First-principles data

## Ta2WMoSi8 [Cmm2]
PET-OMAD-S (machine-learned potential) results
average volume per atom: 13.9 A^3/atom

## Ba2ZrSnO6 [P4/mmm]
rigid-ion Morse (force field) results
G_H: 99.10 GPa
modulus of elasticity (Hill average): 248.2 GPa
c11: 324.9 GPa
c12: 88.79 GPa
c13: 90.36 GPa
c33: 315.0 GPa

## Ga2Al2Sb3As [R3m]
PET-OMAD-S (machine-learned potential) results
average volume per atom: 27.4 A^3/atom

## delta-titanium(III) nitride, +2.4% biaxial strain in the (111) plane, other dimensions held
DFT-PBEsol results
⟨d_NN⟩: 2.137 Å
minimum first-shell coordination distance d_min of Ti: 2.137 Å
maximum first-shell Ti–neighbour separation r_max: 2.137 Å

## MgZnSe2 [R3m], at 6 GPa
DFT-PBEsol results
wavenumber of the lowest-lying optical phonon at the Brillouin zone centre (negative if imaginary): 35.36 1/cm

## CsK [Pm-3m], -3% biaxial strain in the (001) plane
PET-OMat-S (machine-learned potential) results
remark: without LO-TO splitting
ω_max(Γ): 57 1/cm

## Ga4PAs3 [R3m], +0.5% biaxial strain in the (0001) plane
PBE0 results
calculated energy band gap: 1.81 eV
experiment: Ga4PAs3 (alloy, F-43m): band gap = 1.72 eV (film, photoluminescence)

## MnFeGa [P63/mmc]
MACE-MPA-0 (machine-learned potential) results
B_0: 125 GPa

## InGa3Sb4 [P3m1]
DFT (LDA) results
average volume per atom: 29.3 A^3/atom

## CsCu3S2 [P-3m1]
DFT-PBE results
average volume per atom: 28.8 A^3/atom

## ScB2N3 [C2/m]
rev-vdW-DF2 results
remark: doubtful: the cells may differ in a second way, such as a distortion that only some of them made, so their differences needn't come from the stated change
formation energy per atom: -1.05 eV atom⁻¹

## Cu2InAlTe4 [I-4]
revPBE results
remark: doubtful: it includes the strain energy of another functional's geometry
formation energy per atom: -0.31 eV atom⁻¹

## CdZnS2 [P-4m2], -0.5% biaxial strain in the (110) plane
HSE06@PBE results
calculated energy band gap: 2.34 eV

## DyBi2O4I [P4/mmm]
DFT-PBE results
average volume per atom: 19.0 A^3/atom
experiment: volume = 18.23 Å³/atom (diffraction)

## AlB2As3 [P-3m1], at 4.5 GPa
PBE+D3(BJ) results
DOS within ~0.4 eV of E_F: 0.335 states/eV per atom

## KGdCo2O6 [P4/mmm]
MACE-MPA-0 (machine-learned potential) results
G_H: 64.80 GPa
modulus of elasticity (Hill average): 169.1 GPa
c11: 200.8 GPa
c12: 82.48 GPa
c13: 123.9 GPa
c33: 282.6 GPa

## Co8SiGe3 [P-6m2], at 2.5 GPa
CHGNet 0.3.0 (machine-learned potential) results
average volume per atom: 11.2 A^3/atom

## Ga3AlSbAs3 [Pm]
SevenNet-0 (machine-learned potential) results
wavenumber of the lowest-lying optical phonon at the Brillouin zone centre (negative if imaginary): 57.82 1/cm

## rhombohedral silver bismuth diselenide
vdW-DF-cx results
formation energy per atom: -0.27 eV atom⁻¹
experiment: AgBiSe2 (P-3m1): formation enthalpy = -94.1 kJ/mol (298 K, EMF)

## zinc-blende SiGe [F-43m], +2.4% biaxial strain in the (110) plane, other dimensions held
DFT (LDA) results
wavenumber of the lowest-lying optical phonon at the Brillouin zone centre (negative if imaginary): 392.2 1/cm

## hcp elemental ruthenium, +1.5% biaxial strain in the (0001) plane
GFN1-xTB (tight binding) results
wavenumber of the lowest-lying optical phonon at the Brillouin zone centre (negative if imaginary): 154.2 1/cm

## Li2GaAl3 [Pmmm]
DFT-PBE results
average volume per atom: 17.8 A^3/atom

## In4AlGaSe3S3 [Cm], +2% biaxial strain in the (001) plane
r2SCAN+D3(BJ) results
remark: doubtful
CBM effective mass: 0.26 m_0

## CaMg2Bi2 [P-3m1], +1% uniaxial strain along [1-100], other dimensions held
DFT-r2SCAN results
wavenumber of the lowest-lying optical phonon at the Brillouin zone centre (negative if imaginary): 57.93 1/cm